Calculated properties

BaSrIn4O8 (space group Pm) by DFT (LDA) (remark: doubtful: it includes the strain energy of another functional's geometry) => formation energy -2.24 eV per atom
Cs3RbTe4 (space group Pm) by PET-OMAD-S (machine-learned potential) => bulk modulus 13 GPa
Mg2TiCu (space group I4/mmm, No. 139) by BLYP => volume 18.3 Å³ per atom
VRu3 (space group Pm-3m, No. 221) by DFT (r2SCAN) => density 10.93 g/cm³, mean distance to the nearest neighbour 2.670 Å, lattice constant a 3.776 Å, mean distance from the Ru site to its 12 nearest neighbours 2.670 Å
Ca4N2ClI (space group R-3m, No. 166), biaxially strained by +2.4% in the (11-20) plane by hybrid DFT (HSE06) => calculated smallest direct gap 3.168 eV, energy relative to the unstrained cell 8.826 meV/atom, mean in-plane stress, positive in tension 2.699 GPa
V4GaGe (space group P4/mmm, No. 123), biaxially strained by +2% in the (001) plane by hybrid DFT (HSE06) => calculated band gap 0.00 eV
NiGa2Al6 (space group P-62m, No. 189) by DFT (r2SCAN) => density of states within about 0.2 eV of the Fermi level 0.202 states/eV per atom
Ga3BP4 (space group P-4m2, No. 115) by GFN1-xTB (tight binding) => shear modulus (Hill average) 44.42 GPa, Young's modulus (Hill average) 113.3 GPa, elastic constant C11 147.8 GPa, elastic constant C12 38.77 GPa, elastic constant C13 61.78 GPa, elastic constant C33 139.6 GPa
RuGaGe (space group F-43m, No. 216) by DFT-PBEsol => formation energy -0.08 eV per atom
zinc-blende beryllium sulfide (space group F-43m, No. 216), biaxially strained by -1% in the (110) plane by DFT-PBEsol => calculated smallest direct gap 5.435 eV
Sc3Zn2Ga (space group P4/mmm, No. 123) by DFT (r2SCAN) => phonon-limited resistivity at 300 K 32.2 μΩ cm
scheelite-type ScVO4 (space group I41/a) by DFT-PBEsol (remark: without LO-TO splitting) => highest zone-center phonon 820 cm⁻¹; vs lab value: highest zone-centre phonon 826.1 cm⁻¹ (powder, Raman)